| Crystal | Space group | Case | Method | Remark | Result | expt. |
|---|---|---|---|---|---|---|
| Ti3Co2Ag | P4/mmm | - | PBEsol+DMFT | - | largest paramagnetic-state d-shell local moment at long times 0.459 μ_B; largest instantaneous d-shell moment m_inst 1.683 μ_B; quasiparticle mass enhancement 1.554 | - |
| NbSi₄C₅ | P3m1 | - | r2SCAN | - | mass density 3.953 g/cc; average nearest-neighbor distance 1.911 angstrom; lattice constant a 3.134 angstrom; length of lattice vector c 13.10 angstrom; average Nb-site bond length (4 nearest neighbors) 2.070 angstrom | - |
| Ca₂SbN₃ | C2/c | - | r2SCAN | - | theoretical band gap 1.71 eV | - |
| ScYRb₂Se₄ | P2/m | uniaxially strained by +2.4% along [001] | AM05 | - | mean atomic volume 29.1 Å3/atom | - |
| BaGeS₂ | Pm | - | WC | - | mean atomic volume 25.5 Å3/atom | - |
| AlCo₂Ta | Fm3̄m | -1.5% (001) biaxial strain | TASK | - | magnetization M 0.50 μB per atom | unstrained AlCo2Ta (Fm-3m): saturation moment per atom = 0.375 μB |
| ZrAg₂Cl₆ | R3̄ | - | LDA | - | lowest q = 0 optical phonon frequency ν_opt (minus sign if imaginary) 35.84 1/cm | - |
| Ga₂In₂PSbAs₂ | Pm | - | HSE03+SOC | - | theoretical minimum vertical band gap 0.240 eV | - |
| WSe₃ | Pm3̄m | - | GFN1-xTB (tight binding) | without LO-TO splitting | highest Γ-point phonon frequency 265 1/cm | - |
| InAg₃Sr₂ | Cm | - | PET-OMat-S (machine-learned potential) | - | ΔHf -0.34 eV per atom | - |
| SnPtTe₃S | P3m1 | - | rVV10 | - | mean atomic volume 27.0 Å3/atom | - |
| monoclinic TaInO₄ | - | - | PET-OMAD-S (machine-learned potential) | without LO-TO splitting | highest Γ-point phonon frequency 796 1/cm | highest zone-centre phonon = 829 cm⁻¹ (powder, Raman scattering) |
| AlCrH₆ | R3̄ | - | HSE12s | - | direction-averaged hole mass mh (harmonic mean) 0.588 m0; Voigt–Reuss–Hill shear modulus 37.59 GPa; Hill Young's modulus EH 77.05 GPa; elastic modulus C11 64.92 GPa; elastic modulus C12 -17.81 GPa; elastic modulus C13 20.11 GPa | - |
| AlAg₂Au₂ | I4/mmm | - | PBEsol | - | intrinsic resistivity at 300 K 6.1 μΩ·cm | - |
| Zn₃MgBa₄Ge₄ | I4̄2m | - | BEEF-vdW | - | ΔHf -0.49 eV per atom | - |
| InAlRaTe₄ | I222 | uniaxially strained by +2.4% along [100] | HSE06 | - | theoretical minimum vertical band gap 2.234 eV; energy relative to the unstrained structure 3.213 meV per atom; uniaxial stress (+ tensile, − compressive) 1.109 GPa | - |